| compound | space group | system | method | remark | result | experiment |
|---|---|---|---|---|---|---|
| SnW2Te2S2Se2 | - | 2D sheet | r2SCAN meta-GGA | - | electronic density of states near the Fermi level (within about 0.4 eV) 0.300 states/eV per atom | - |
| Pt9RuMg2 | P4/mmm, no. 123 | - | r2SCAN meta-GGA | - | electronic density of states near the Fermi level (within about 0.4 eV) 0.914 states/eV per atom | - |
| In6Ag7 | R-3m, no. 166 | neutral silver vacancy (6-fold site), 26-atom host supercell, Ag-rich regime | DFT (PBEsol) | - | formation energy 0.7 eV | - |
| AlSc2Si2 | C2/m, no. 12 | - | HISS | - | electronic density of states near the Fermi level (within about 0.4 eV) 0.329 states/eV per atom | - |
| AlZn2Y3Mg3 | P31m, no. 157 | - | DFT (PBEsol) | - | electronic density of states near the Fermi level (within about 0.4 eV) 0.671 states/eV per atom | - |
| Pt5RhY2 | Pbam, no. 55 | neutral rhodium vacancy, 32-atom supercell | r2SCAN meta-GGA | - | electronic density of states near the Fermi level (within about 0.4 eV) 0.706 states/eV per atom | - |
| Nb2WCrC2 | P4mm | (110) surface, 11.1 Å film | HISS | - | electron work function 4.5 eV | - |
| VHf2SeS5 | Cm | - | rVV10 | - | electronic density of states near the Fermi level (within about 0.4 eV) 0.414 states/eV per atom; spin polarisation near the Fermi level 84.02 %; maximum local spin moment 1.109 μ_B; energy of mixing ΔE_mix (reference states: VHf2Se6 and VHf2S6, both in space group P-31m) -0.188 meV/atom | - |
| CaPdCd | Pnma | - | HSE06 hybrid DFT | doubtful: it includes the strain energy of another functional's geometry | ΔHf -0.7 eV atom⁻¹ | - |
| A15 Nb3Si | - | - | DFT-LDA | - | electronic density of states near the Fermi level (within about 0.4 eV) 1.056 states/eV per atom | - |
| AlNi3Ta2 | P63/mmc, no. 194 | - | r2SCAN meta-GGA | - | average volume per atom 13 Å³/atom | - |
| ordered Mg0.5Cd0.5Te (110) | Pmc21, no. 26 | 4.0 Å thick film | HSE12s | - | ionization potential (IP) 6.1 eV | - |
| AgAu4Pt | Cmmm, no. 65 | neutral gold-on-platinum antisite, pure-element reservoirs, 36-atom supercell | SOGGA | doubtful: it includes the strain energy of another functional's geometry | formation energy -0.3 eV | - |
| Ni4PtFe3 | R-3m, no. 166 | neutral platinum-on-iron antisite, pure-element reservoirs, 32-atom supercell | r²SCAN+rVV10 | doubtful: it includes the strain energy of another functional's geometry | formation energy -0.3 eV | - |
| MgGaAlS3Se | P1 | - | LAK | - | directionally averaged hole effective mass (harmonic mean) 1.384 mₑ | - |
| AgRh2Sr6 | P-31m, no. 162 | - | SevenNet-0 (machine-learned potential) | - | Hill-averaged shear modulus GH 8.59 GPa; modulus of elasticity (Hill average) 22.74 GPa; elastic modulus C11 34.26 GPa; elastic modulus C12 16.12 GPa; elastic modulus C13 15.68 GPa; elastic modulus C33 30.33 GPa | - |
| FeGa2Al6 | P-62m | - | DFT-LDA | - | net magnetization 0.0 μ_B/atom | - |
| KGa3 | F222 | Al substituting for Ga (5-fold site), 1 in 18 | r2SCAN meta-GGA | - | lattice parameter a 8.799 angstrom; cell length b 8.851 angstrom; lattice parameter c 14.74 angstrom; mean dopant-site bond length (CN = 5) 2.605 angstrom; volume change per atom 0.340 % | - |
| HfZr3Se6Te2 | P3m1 | neutral Se vacancy (site 2 of 6), 36-atom cell | TASK | - | electronic density of states near the Fermi level (within about 0.4 eV) 0.294 states/eV per atom | - |
| SnPb4S5 | C2/m, no. 12 | neutral lead vacancy (site 1 of 2), 30-atom supercell | HSE06 hybrid DFT | - | calculated largest eigenvalue gap in the neighborhood of the Fermi level 0.905 eV; calculated energy gap between occupied and unoccupied states 0.905 eV | undoped Pb0.8Sn0.2S (alloy, Pnma): band gap 1.22 eV (295 K, diffuse reflectance) |
| ordered In0.6Al0.4N | R-3m, no. 166 | neutral nitrogen vacancy (site 1 of 3), 70-atom supercell | r2SCAN meta-GGA | - | average outward relaxation of the first-neighbor shell around the defect 0.066 angstrom; maximum host-atom displacement 0.211 angstrom | - |
| PtAgRbF6 | P312, no. 149 | - | SevenNet-0 (machine-learned potential) | - | ΔHf -1.7 eV atom⁻¹ | - |
| AuY2 (010) | Pnma, no. 62 | 14.7 Å thick film | DFT (PBEsol) | - | E_surf 1.2 J m⁻² | - |
| Mo13Ta3 | Amm2, no. 38 | - | r2SCAN meta-GGA | - | lattice parameter a 8.974 angstrom; cell length b 6.364 angstrom; lattice parameter c 8.973 angstrom | - |
| ordered Hf0.2Zr0.4Ti0.4N | Immm, no. 71 | - | AM05 | - | electronic density of states near the Fermi level (within about 0.4 eV) 0.398 states/eV per atom | - |
| YbAl2Ge2 | P-3m1 | (0001) surface, 6.7 Å film | r2SCAN meta-GGA | 4f levels left out | ionization potential (IP) 4.4 eV | - |
| Y8As4P3S | R-3m, no. 166 | antimony substitutional on phosphorus, substituted fraction x = 1/6 | r²SCAN+SOC | doubtful: it includes the strain energy of another functional's geometry | energy of substitution 1.4 eV | - |
| ordered W0.5Mo0.5Pt2 (110) | P4/mmm, no. 123 | 5.8 Å thick film | SCAN+rVV10 | doubtful: it includes the strain energy of another functional's geometry | E_surf 3.1 J m⁻² | - |
| NiBaSb (001) | P213, no. 198 | 13.6 Å thick film | vdW-DF3-opt2 | doubtful: it includes the strain energy of another functional's geometry | E_surf 0.7 J m⁻² | - |
| Sr4O3F2 (001) | C2/m, no. 12 | 15.3 Å thick film | PBEsol+D3 | - | EA 0.6 eV | - |
| IrTa | I41/amd, no. 141 | niobium substitutional on tantalum, substituted fraction x = 1/18 | DFT (PBEsol) | - | energy of substitution 0.1 eV | - |
| Cd6S4SeTe | P1 | Al substituting for Cd (next to 2 S, 1 Se and 1 Te), 1 in 12 | r2SCAN meta-GGA | - | lattice parameter a 4.263 angstrom; cell length b 7.349 angstrom; lattice parameter c 11.25 angstrom; mean dopant-site bond length (CN = 4) 2.431 angstrom; volume change per atom -0.547 % | - |